DFT results

r2SCAN+rVV10 gives Ca<sub>2</sub>Sr<sub>2</sub>P<sub>3</sub> (C2/m) a mean atomic volume of 27 A^3/atom.
r2SCAN meta-GGA gives Nb<sub>2</sub>ZrN<sub>4</sub> (Cmcm) a mean atomic volume of 11 A^3/atom.
r2SCAN meta-GGA predicts that Ga<sub>2</sub>V<sub>5</sub>C<sub>3</sub> (R-3m) has a mean atomic volume of 11 A^3/atom.
r2SCAN meta-GGA predicts that GaScMgO<sub>4</sub> (R3m) has a mean atomic volume of 11 A^3/atom.
r2SCAN meta-GGA predicts that Sn<sub>4</sub>Ni<sub>4</sub>Dy<sub>3</sub> (Immm) has a mean atomic volume of 20 A^3/atom.
r2SCAN meta-GGA gives Ti3GaC2 (P63/mmc) a mean atomic volume of 12 A^3/atom.
r2SCAN meta-GGA predicts that Ni4Pt5 (I4/mmm) has a mean atomic volume of 14 A^3/atom.
r2SCAN meta-GGA gives MoCrBa<sub>2</sub>O<sub>6</sub> (Fm-3m) a mean atomic volume of 13 A^3/atom.
r2SCAN+rVV10 predicts that Ba2MgB6O12 (R-3) has a mean atomic volume of 11 A^3/atom. Measurements on it find a volume of 11.57 Å³/atom (293 K, diffraction).
r2SCAN+rVV10 gives NaTi5Te10 (P-1) a mean atomic volume of 29 A^3/atom.
r2SCAN meta-GGA predicts that PdMgDy (P-62m) has a mean atomic volume of 21 A^3/atom.
r2SCAN meta-GGA predicts that NdPd3Si2 (Imma, #74) has a mean atomic volume of 17 A^3/atom.
PBE0 gives Ba<sub>7</sub>SrO<sub>16</sub> (I-42m) a mean atomic volume of 16 A^3/atom.
r2SCAN+rVV10 predicts that cubic TiBaO<sub>3</sub> (Pm-3m) has a mean atomic volume of 13 A^3/atom. Experimentally, TiBaO3 (Pm-3m) has a volume of 13.14 Å³/atom (298 K, diffraction).
r2SCAN meta-GGA predicts that UGe3 (C2/m) has a mean atomic volume of 20 A^3/atom. Experimentally, UGe3 (Pm-3m) has a volume of 18.60 Å³/atom (diffraction).
r2SCAN meta-GGA gives Rh3PtH (Pm-3m) a mean atomic volume of 12 A^3/atom.
r2SCAN+rVV10 gives La<sub>4</sub>ON<sub>2</sub> (R-3m) (ISPIN = 1) a mean atomic volume of 21 A^3/atom.
r2SCAN+rVV10 gives Li<sub>3</sub>Sb<sub>17</sub>S<sub>27</sub> (P1) a mean atomic volume of 24 A^3/atom.
r2SCAN+rVV10 predicts that MnAg<sub>3</sub>F<sub>7</sub> (P4/mbm) has a mean atomic volume of 13 A^3/atom.
r2SCAN meta-GGA predicts that Zr<sub>2</sub>Hf<sub>5</sub>N<sub>2</sub> (C2/m) has a mean atomic volume of 18 A^3/atom.
HSE06 hybrid DFT gives Ba16Cu32O31Se (Imm2) a mean atomic volume of 17 A^3/atom.
r2SCAN meta-GGA predicts that PdSi<sub>15</sub>C<sub>16</sub> (I-42m) has a mean atomic volume of 11 A^3/atom.
r2SCAN meta-GGA predicts that Sb<sub>3</sub>AsTe<sub>6</sub> (P2<sub>1</sub>/m) has a mean atomic volume of 35 A^3/atom.
r2SCAN meta-GGA gives TaSi<sub>15</sub>C<sub>16</sub> (Cm) a mean atomic volume of 11 A^3/atom.
r2SCAN+U gives Cu<sub>2</sub>CaO<sub>4</sub> (I4<sub>1</sub>/a) a mean atomic volume of 11 A^3/atom.
HSE06 hybrid DFT gives TiSnO4 (I41md) a mean atomic volume of 11 A^3/atom.
r2SCAN meta-GGA predicts that V2Cu (P21/m) has a mean atomic volume of 13 A^3/atom.
r2SCAN meta-GGA gives Ga<sub>2</sub>Zr<sub>2</sub>Sc (P4/mbm) a mean atomic volume of 20 A^3/atom.
DFT (PBEsol) predicts that osbornite (TiN) has a mean atomic volume of 9 A^3/atom. When it is measured, the volume is 9.51 Å³/atom (diffraction).
r2SCAN meta-GGA gives Eu<sub>2</sub>SiN<sub>3</sub> (Cmce) a mean atomic volume of 14 A^3/atom. When Eu2SiN3 (Cmce) is measured, the volume is 13.94 Å³/atom (200 K, diffraction).
r2SCAN meta-GGA predicts that TiHf<sub>2</sub>N<sub>3</sub> (P-3m1) has a mean atomic volume of 11 A^3/atom.
r2SCANh predicts that In<sub>5</sub>Lu<sub>6</sub>SbO<sub>18</sub> (Cm) has a mean atomic volume of 14 A^3/atom.